Simulation summary

## cubic Cu7Ag (Fm-3m, no. 225), C(i)
DFT-r2SCAN results
remark: sensitive to the k-mesh
binding energy of one added C atom: -2.26 eV

## monoclinic La5Cu2 (C2/c, no. 15)
DFT-r2SCAN results
formation energy: -0.07 eV per atom

## monoclinic Cu2Ga2SeS3 (C2, no. 5), (1 1 -1) facet
r2SCAN+rVV10 results
surface energy: 0.66 J/m²

## tetragonal Ga7Al(BF4)8 (I-42m, no. 121)
DFT-r2SCAN results
net magnetic moment: 0.00 μB per atom

## cubic LuCo3 (Pm-3m, no. 221)
DFT-r2SCAN results
net magnetic moment: 0.94 μB per atom

## Mg7In8CrF40 (P-1)
DFT-r2SCAN results
formation energy: -3.16 eV per atom

## orthorhombic Y4ZnSi3 (Pmm2, no. 25), N(i)
DFT-r2SCAN results
remark: in a cell of 16 atoms
binding energy of one added N atom: 1.59 eV
volume that one added N atom takes up: 7.7 Å³

## Li4Cu3Mn3Sb2O16 (Cm)
DFT-r2SCAN results
formation energy: -1.70 eV per atom

## monoclinic Ba2Zn(PO4)2 (C2/m, no. 12)
DFT-r2SCAN results
shear modulus: 23 GPa
Young's modulus: 62 GPa

## Ca2Ni3Si2 (Pmma)
DFT-r2SCAN results
shear modulus: 45 GPa
Young's modulus: 116 GPa

## monoclinic Cu2HgGeTe2Se2 (C2, no. 5)
HSEsol results
net magnetic moment: 0.00 μB per atom

## trigonal CaCd2P2 (P-3m1, no. 164)
DFT-HSE06 results
calculated band gap: 1.65 eV
experiment: band gap 1.58 eV (powder, photoluminescence)

## RbCuO2 (Cmcm), (100) surface
DFT-r2SCAN results
surface energy: 0.27 J/m²

## Ca2PdGa3 (Cm)
DFT-r2SCAN results
volume: 20.7 Å³ per atom

## tetragonal Ni3Pd (I4/mmm, no. 139)
DFT-r2SCAN results
formation energy: 0.04 eV per atom

## α-Mg2GeO4
r2SCAN+U, scaled to measurement results
energy of Mn²⁺'s emission from r2SCAN+U: 1.90 eV

## rhombohedral ScIn3S6 (R3, no. 146)
r2SCANh results
volume: 21.9 Å³ per atom

## Pd2Cu3 (R-3m)
DFT-r2SCAN results
shear modulus: 61 GPa
Young's modulus: 164 GPa

## tetragonal K2CuCl5 (I4mm, no. 107)
r2SCAN+rVV10 results
volume: 26.1 Å³ per atom

## hexagonal Ti2Ni3Zn (P6_3/mmc, no. 194)
DFT-r2SCAN results
largest atomic moment: 0.67 μB
magnetisation: 0.30 T
size of the spin polarisation at Fermi level: 33 %
lead of parallel spins over the best other order: 20 meV per magnetic atom

## Gd2WO6 (P212121), neutral W vacancy
DFT-r2SCAN results
change of the net moment by a vacancy: 2 μB

## rhombohedral TaNb2C2 (R-3m, no. 166), (01-18) facet
DFT-r2SCAN results
work function: 3.57 eV

## Bi(N3)3 (P-1)
DFT-HSE06 results
calculated least direct gap: 3.06 eV
calculated band gap with spin-orbit coupling: 2.46 eV

## Ge13Sb13OTe32 (P1), no spin
r2SCAN+rVV10 results
volume: 30.7 Å³ per atom